First-principles data

Formula	Space group	Case	Theory	Average volume per atom [Å^3/atom]	observed
ilmenite-type calcium tin oxide	-	(0001) in-plane biaxial strain of -4.5%	PBEsol	13	unstrained CaSnO3 (R-3): volume 13.29 Å³/atom (diffraction)
cubic Hf3NbN	Pm-3m, cubic	-	r²SCAN	17	-
cubic RbBaRhF6	F-43m, cubic	-	PET-MAD-S 1.6 (machine-learned potential)	16	-
orthorhombic Al3P2Sb	Immm, orthorhombic	-	MACE-MPA-0 (machine-learned potential)	19	-
tetragonal Al4As3Sb	P-4m2, tetragonal	-	HSE06	24	-
trigonal Pb2Sn4Se5Te	P3m1, trigonal	-	PET-OMAD-S (machine-learned potential)	28	-
delafossite cuprous aluminate	R-3m, rhombohedral	uniaxial strain ε = +2% along [0001]	r²SCAN	10	unstrained CuAlO2 (R-3m): volume 10.04 Å³/atom (diffraction)
cubic Mo7Ni	Im-3m, cubic	-	r²SCAN	15	-
tetragonal Ru3RhNiAl5	P4mm, tetragonal	-	r2SCAN+rVV10	13	-
hexagonal Zr3Ti3Ga2	P-6m2, hexagonal	-	r2SCAN-L	19	-
orthorhombic Ir2Ni12CuAg	Cmmm, orthorhombic	-	r²SCAN	12	-
tetragonal Ba2Ag2Pd2Sb3	I-4m2, tetragonal	-	r²SCAN	27	-
NbPtPb	P-62m	-	PET-OMAD-S (machine-learned potential)	19	-
Si13C	I-4m2	-	PET-OMat-S (machine-learned potential)	19	-
orthorhombic Ba3BiAs4	Immm, orthorhombic	-	HSE06	34	-
monoclinic Mg2HgO3	C2/m, monoclinic	-	PBEsol	11	-